Compound; Symmetry; Method; Result; experimental value
Mg2CdZnO4; I-42m; HSE06; computed direct gap E_g^dir 2.99 eV; -
GaAlN2 (gallium aluminum nitride); P3m1, #156; HSE06; "computed direct gap E_g^dir 4.20 eV; computed band gap with SOC 4.19 eV"; -
ScGa(BO3)2; R-3, #148; HSE06; computed direct gap E_g^dir 6.68 eV; -
Cu2CdO4 (copper cadmium oxide); I41/a, #88; HSE06; computed direct gap E_g^dir 1.76 eV; -
In5SnSb3Te; P1; HSE06+D3; "computed direct gap E_g^dir 0.53 eV; computed band gap with SOC 0.31 eV; theoretical density 5.81 g/cm3; energy relative to the most stable decomposition products 29 meV atom⁻¹"; -
skippenite (Bi2TeSe2); R-3m; HSE06; "computed direct gap E_g^dir 1.05 eV; computed band gap with SOC 0.00 eV"; Bi2TeSe2 (alloy, R-3m): band gap 0.25 eV (ARPES at 10-80 K)
Mg2GaSbN4; Pmn21; HSE06; computed direct gap E_g^dir 2.64 eV; -
double perovskite Sr2ZnMoO6; I4/m, #87; HSE06; computed direct gap E_g^dir 3.79 eV; -
BaGeSi3O9; P-6c2, #188; r2SCAN; computed direct gap E_g^dir 5.06 eV; -
LaI2F; P63/mmc; HSE06; computed direct gap E_g^dir 3.70 eV; -
ScTaO4 (scandium tantalum oxide); C2/c, #15; HSE06; computed direct gap E_g^dir 5.55 eV; -
Ca2Bi10O17 (calcium bismuth oxide); P1, #1; HSE06; computed direct gap E_g^dir 3.51 eV; -